Fe5Te4 in P4mm was studied in r²SCAN, where its shear modulus equals 24 GPa and its Young's modulus equals 59 GPa.

Within HSE, HfBaNaSbO6 in P21/m is found to have a theoretical least direct gap of 5.38 eV, a density of 6.95 g/cm³ and an energy above competing phases of 19 meV/atom.

magnesium metagermanate in Pnma was studied in HSE06 with spin-orbit coupling, where its theoretical band gap equals 4.70 eV. When MgGeO3 (Pbca) is measured, the optical gap is 5.68 eV (polycrystal, 295 K, diffuse reflectance).

Within r²SCAN, Li2HfO3 in C2/c is found to have a hole self-trapping energy of 0.76 eV and a depth of the self-trapped hole's level of 2.34 eV.

Within HSE, Bi2O3 in I-43d is found to have a theoretical band gap of 3.93 eV. Measurements on Bi2O3 (phase not stated) find a band gap of 2.8 eV (n-type electrode).

Within r²SCAN, Mg10Bi3YO16 in P1 is found to have a magnetic moment of 0.00 μB/atom.

TiSi5O12 in C2 was studied in r²SCAN, where its shear modulus equals 33 GPa and its Young's modulus equals 73 GPa.

KGd2H2S2 in R-3m was studied in r²SCAN (remark: the magnetic order is undecided), where its magnetic moment equals 2.11 μB/atom.

Ti2BaNa4Si10B2O30 in P-1 was studied in r2SCAN+rVV10, where its magnetic moment equals 0.00 μB/atom.

MnBiSbSeS3 in Cmc21 was studied in HSE, where its theoretical band gap equals 1.84 eV.

B5AsP4 in R3m was studied in HSE06+D3, where its theoretical least direct gap equals 3.54 eV, its theoretical band gap with spin-orbit coupling equals 1.65 eV, its density equals 3.61 g/cm³ and its energy above competing phases equals 15 meV/atom.

Within r²SCAN, Hg3Re3Hf5(001) in P4/nmm is found to have an adsorption energy of H by r2SCAN of 0.36 eV.

Pt8Mo(100) in I4/mmm was studied in r²SCAN, where its work function equals 5.36 eV.

NaV11S2 in P4/mmm was studied in r²SCAN, where its largest atomic moment equals 0.96 μB, its magnetisation equals 0.00 T and its size of the spin polarisation at Fermi level equals 0.00 %.

Within r²SCAN, a neutral Ba vacancy in Ba2Ag2GeAs in P-6m2 (Ba-rich) is found to have a formation energy of 4.03 eV.

Within r²SCAN, a neutral Ni vacancy in Ni3Si in I-4 (Ni-rich) is found to have a formation energy of 1.18 eV.

Within RPBE, Bi2NiBa5(100) in Pbam is found to have an adsorption energy of whole N2 in RPBE of -0.69 eV.

Cu2AgSe2(001) in P-421m was studied in r²SCAN, where its work function equals 5.28 eV.

Ga4SbAsP2 in Pc was studied in the study of doping limits (r2SCAN+rVV10, against HSE06's band edges), where its n-type doping limit below the conduction-band bottom equals -0.08 eV and its p-type doping limit above the valence-band top equals -0.91 eV.

Sr4O3F2(0001) in R-3m was studied in r²SCAN, where its ionization potential equals 6.12 eV.

Within r²SCAN, PtCu2 in Pmmm is found to have a density of 13.89 g/cm³, a cohesive energy of 4.64 eV/atom and a states at Fermi level of 0.425 per eV per atom.

CsZn4B3O9 in P2/c was studied in r²SCAN, where its shear modulus equals 27 GPa and its Young's modulus equals 72 GPa.

Sn2MoO7 in P21/c was studied in r2SCAN+rVV10, where its density equals 6.15 g/cm³ and its cohesive energy equals 5.27 eV/atom.

Within r²SCAN, Zn2Mg2LiNa3F12(001) in I41/acd is found to have a surface energy of 0.59 J/m2.

K4H4O3(10-11) in R3m was studied in r²SCAN (remark: may be polar), where its surface energy equals 0.15 J/m2.

CrTb8Te13Cl(001) in Cmc21 was studied in r²SCAN, where its adsorption energy of whole NH3 in r2SCAN equals -1.10 eV.

Within the study of doping limits (r2SCAN+rVV10, against HSE06's band edges), wurtzite boron phosphide in P63mc is found to have a p-type doping limit above the valence-band top of -1.26 eV and a n-type doping limit below the conduction-band bottom of -0.94 eV.

Within r²SCAN, W7MnSr23NaN32(010) in Cm (no spin) (remark: perhaps lowered by a distortion) is found to have a surface energy of 1.16 J/m2.

CoIr4 in I4/m was studied in r²SCAN, where its bulk modulus equals 332 GPa.

Within r²SCAN, molybdenum monocarbide in Immm is found to have a volume of 10.5 Å³/atom.

The (100) surface of NaNb2O5 in C2/m was studied in r²SCAN (remark: on (100), next to Na, Nb and O), where its energy of H2's fragments side by side in r2SCAN equals 0.55 eV.

The (0001) surface of CaSc8In22TcS48 in R3 was studied in r²SCAN, where its surface energy equals 0.29 J/m2.